ScAg4 (I4/m): theory against experiment

Lattice constant c: expt.: 4.069 Å (MoNi4 type (D1a), powder) | calculated: r2SCAN meta-GGA 4.064 Å; DFT (PBEsol) 4.035 Å
Lattice constant a: expt.: 6.574 Å (diffraction) | calculated: DFT (PBEsol) 6.524 Å; r2SCAN meta-GGA 6.599 Å
Volume: expt.: 17.58 Å³/atom (diffraction) | calculated: r2SCAN meta-GGA 17.75 Å³/atom; DFT (PBE) 18.26 Å³/atom; DFT-LDA 16.52 Å³/atom; r2SCAN+SOC 17.71 Å³/atom; SevenNet-0 (machine-learned potential) 18.51 Å³/atom; PET-OMat-S (machine-learned potential) 18.22 Å³/atom; MS0 17.49 Å³/atom; optPBE-vdW 18.37 Å³/atom; PET-OMAD-S (machine-learned potential) 17.15 Å³/atom; vdW-DF-C09 17.25 Å³/atom; DFT (PBEsol) 17.18 Å³/atom; r2SCAN+rVV10 17.44 Å³/atom; PET-MAD-S 1.6 (machine-learned potential) 17.86 Å³/atom; HSE06 hybrid DFT 18.06 Å³/atom